Computed values

BEEF-vdW run on Cd2Hg2ZnTe5 (space group I-4m2) (remark: doubtful: it includes the strain energy of another functional's geometry) finished: heat of formation = -0.27 eV per atom
HISS run on TiTaIr2 (space group #123), (110) surface, 6.1 Å slab finished: electronic DOS in a window of about ±0.2 eV centered on the Fermi energy = 0.638 states/eV per atom
r2SCAN+SOC run on Hf4MoC5 (space group R-3m), neutral Hf vacancy (site 2 of 2), 30-atom cell, from the pure elements (remark: doubtful: it includes the strain energy of another functional's geometry) finished: formation energy E_f = 9.51 eV
DFT-LDA run on sphalerite-type CdSe, (110) surface, 4.3 Å slab finished: electron affinity = 3.90 eV [observed: CdSe (hexagonal, P63mc): electron affinity 4.95 eV]
GW (G0W0 from r2SCAN) run on Al5BN6 (space group #189) finished: calculated bandgap = 3.90 eV
hybrid DFT (HSE06) run on Y2Co5Ni5 (space group Pmmm), Pd substituting for Ni (next to 4 Co and 4 Ni), 1 in 10 (remark: doubtful: the cells may be in different spin or electronic states, so their differences needn't come from the stated change) finished: substitution energy = -0.54 eV
PET-MAD-S 1.6 (machine-learned potential) run on Ta2Ir2AlSb (space group #122) finished: average volume per atom = 19.0 Å³/atom
WC run on Pt3AuZn4 (space group #123), (110) surface, 10.1 Å slab finished: workfunction = 4.40 eV
DFT-LDA run on CoCrP2 (space group P21/m), (001) surface, 17.3 Å film (remark: doubtful: it includes the strain energy of another functional's geometry) finished: surface energy σ = 2.32 J/m2
DFT (r2SCAN) run on InAl3As2Sb2 (space group #160) finished: harmonic average of the effective mass of holes over crystal directions = 0.199 m_e
DFT (r2SCAN) run on La2Sn2O7 pyrochlore, strontium substitutional on lanthanum (Sr_La), 1 out of 8 finished: lattice parameter a = 10.73 Å, ⟨d_NN⟩ (dopant site, 8-fold coordination) = 2.617 Å, volume change per atom = 0.196 %
DFT (r2SCAN) run on CsO4I (space group #141) finished: average volume per atom = 22.0 Å³/atom [observed: CsO4I (Pnma): volume 21.20 Å³/atom (diffraction)]
r2SCAN+SOC run on Ti2NbRh3 (space group #123), (110) surface, 8.2 Å slab finished: electronic DOS in a window of about ±0.2 eV centered on the Fermi energy = 0.797 states/eV per atom
DFT-LDA run on MoPt3 (space group #139) finished: electronic DOS in a window of about ±0.2 eV centered on the Fermi energy = 0.781 states/eV per atom, ⟨v_F⟩ = 4.254 10⁵ m/s
DFT (PBEsol) run on FeGe2 (space group I4/mcm), Ru substituting for Ge, 1 in 16 finished: substitution energy = 1.15 eV
mBEEF run on Y4As3Sb (space group Cmmm) finished: electronic DOS in a window of about ±0.4 eV centered on the Fermi energy = 0.091 states/eV per atom
DD-PBE0 run on wolframite InTaO4, cobalt substitutional on tantalum (Co_Ta), 1 out of 4 finished: calculated max. energy gap near E_F = 2.547 eV, calculated energy separation between the highest filled and lowest empty states = 2.547 eV, total spin moment m_s of the cell = 2 Bohr magnetons, largest local spin magnetic moment μ_spin = 0.638 Bohr magnetons
DFT (r2SCAN) run on Nb2W2CN3 (space group #156), bismuth substitutional on tungsten (Bi_W) (site 1 of 4), 25% Bi doping finished: lattice parameter a = 2.978 Å, lattice parameter c = 23.77 Å, ⟨d_NN⟩ (dopant site, 6-fold coordination) = 2.727 Å, volume change per atom = 7.790 %
hybrid DFT (HSE06) run on LiGdO2 (space group Pnma), (100) surface, 11.3 Å film finished: largest local spin magnetic moment μ_spin = 6.842 Bohr magnetons
rMS-RPBEl run on Ga7P2As5 (space group #8), neutral arsenic-on-phosphorus antisite defect (As_P) (site 2 of 2), supercell size: 28 atoms, reference: pure elements (remark: doubtful: it includes the strain energy of another functional's geometry) finished: formation energy E_f = 0.15 eV
DFT (r2SCAN) run on Cd2OS (space group #156), neutral cadmium-site vacancy (V_Cd) (next to 1 O), periodic cell with 36 atoms (remark: doubtful) finished: total spin moment m_s of the cell = 0.500 Bohr magnetons, largest local spin magnetic moment μ_spin = 0.126 Bohr magnetons
DFT (r2SCAN) run on Rh5Cu (space group P4/mmm) finished: electronic DOS in a window of about ±0.2 eV centered on the Fermi energy = 1.291 states/eV per atom
hybrid DFT (HSE06) run on In4Ga2AsSb5 (space group #156), mercury substitutional on indium (Hg_In) (site 2 of 4), 1 out of 12 (remark: doubtful: it includes the strain energy of another functional's geometry) finished: substitution energy = 0.76 eV
mBEEF run on BaCaAl4Se4Te4 (space group #21) finished: harmonic average of the effective mass of holes over crystal directions = 0.687 m_e